crystal & space group & case & functional & remark & volume [Å³/atom] & measured \\
\hline
TiSF$_2$ & P4/mmm, tetragonal & - & PBEsol & - & 17.3 & - \\
ZrSe$_2$ & P$\bar{3}$m1, trigonal & - & PBE+D3(BJ) & - & 24.3 & - \\
ZrMoC$_2$ & R$\bar{3}$m, rhombohedral & - & PET-OMat-S (machine-learned potential) & - & 11.5 & - \\
BaCa$_2$Mn$_2$O$_7$ & Cmcm, orthorhombic & - & PBE+U & - & 12.2 & - \\
HfSiO$_4$ & P$\bar{4}$2$_1$m, tetragonal & pressurized to 2.5 GPa & r²SCAN+rVV10 & - & 9.8 & HfSiO4 (I41/amd) at ambient pressure: volume = 10.73 Å³/atom (diffraction) \\
HfRuMoN3 & I4mm & - & MACE-MPA-0 (machine-learned potential) & doubtful: it relaxed to a cell whose proportions differ from the given one's by over 8% & 10.7 & - \\
orthorhombic tridymite (SiO$_2$) & C222$_1$, orthorhombic & - & rigid-ion Morse (force field) & - & 15.2 & volume = 15.08 Å³/atom (diffraction) \\
KLaZrTiO$_6$ & F$\bar{4}$3m, cubic & - & PET-OMAD-S (machine-learned potential) & - & 12.9 & - \\